formula, symmetry, system, observed, method, remark, result
ilmenite-type TaLiO3, R-3, -, "TaLiO3 (3m, R3c): density 7.45 g/cm³ (single crystal); TaLiO3 (R3c): smallest direct gap 4.9 eV (298 K), band gap 4.7 eV", HSE06 hybrid DFT, -, computed smallest direct gap 6.20 eV; computed band gap including spin-orbit coupling 6.15 eV; crystal density 6.96 g/cm³; energy relative to competing phases 46 meV atom⁻¹
BeMgSi2As4, I-4, -, -, r2SCAN+rVV10, -, crystal density 3.85 g/cm³; energy relative to competing phases 47 meV atom⁻¹; cohesive energy (E_coh) 3.75 eV/atom
Pd4Au3Al, I4/mmm, (001) surface, -, r2SCAN meta-GGA, -, specific surface energy 1.46 J/m2
Hf7Sr2O16, R-3, -, -, HSE06 hybrid DFT, -, computed band gap 6.14 eV
ZnSrO2, Pnma, -, -, HSE06 hybrid DFT, -, minimum site-exchange energy of two unlike atoms 2.53 eV
Pd2CuAl4, P4/mmm, -, -, r2SCAN+rVV10, -, ΔHf -0.59 eV/atom
CuZr4N2, Cmcm, (023) surface, -, r2SCAN meta-GGA, -, specific surface energy 1.99 J/m2
Au4Pd3La2, Fmmm, (100) surface, -, r2SCAN meta-GGA, -, specific surface energy 1.06 J/m2
FeBiBa2S5, Pnma, -, "band gap 1.28 eV (orthorhombic Pnma, powder, UV-vis-NIR absorption)", HSE06 hybrid DFT, -, computed smallest direct gap 2.25 eV; computed band gap including spin-orbit coupling 2.10 eV
CoMgSi2, Cmcm, "(111) surface, without spin polarization", -, r2SCAN meta-GGA, -, specific surface energy 1.46 J/m2
Bi2PbSe4, R-3m, -, -, r2SCAN+rVV10, -, exfoliation energy normalised by in-plane area 18.6 meV/Å²
Al2GaFe3, Pmmm, (013) surface, -, r2SCAN meta-GGA, -, WF 4.55 eV
UFe2SiC, Cmcm, (112) surface, -, r2SCAN meta-GGA, -, hydrogen adsorption energy calculated with the r²SCAN functional -0.90 eV; r2SCAN Ead(CO) -2.42 eV; E_ads(H) − E_ads(CO) (r²SCAN) 1.52 eV
Pd3Fe, I4/mmm, "neutral vacancy on the Fe sublattice, Fe-rich limit", -, r2SCAN meta-GGA, -, defect formation enthalpy ΔHf 1.92 eV
Ba2NiScAsO3, P4/nmm, -, -, r2SCAN meta-GGA, -, volume 17.7 A^3/atom
BiInTi6, Pm-3, (210) surface, -, r2SCAN meta-GGA, -, WF 3.89 eV
FeMn4Ge3, P-31m, -, -, r2SCAN meta-GGA, -, ΔHf -0.18 eV/atom
YPd2Al, P63/mmc, (10-12) surface, -, r2SCAN meta-GGA, -, specific surface energy 1.39 J/m2
CuSr, Pm-3m, -, -, r2SCAN+rVV10, -, crystal density 4.86 g/cm³; energy relative to competing phases 169 meV atom⁻¹; cohesive energy (E_coh) 2.92 eV/atom; electronic DOS g(EF) 0.77 per eV per atom
Cu8Ga7AsO16, C2/m, -, -, r2SCANh, -, magnetic moment 0.00 Bohr magnetons per atom
Zn5Au5Pr2, Cmmm, -, -, r2SCAN+rVV10, 25% if the elements aren't told apart, fraction of the Wulff shape covered by the predominant {hkl} family 16 %
Al3Ir2Li3, R3m, -, -, r2SCAN meta-GGA, -, ΔHf -0.66 eV/atom
gamma′-AlCu3, -, "(021) surface, slab: large", -, r2SCAN meta-GGA, -, fluorine adsorption energy calculated with the r²SCAN functional -1.321 eV
Nb3AsTe3, P63/m, face: (1 0 0), -, r2SCAN+rVV10, -, E_surf of the energetically most favourable (100) termination 0.53 J/m2; electron work function ϕ of the (100) facet in its energetically favoured termination 5.07 eV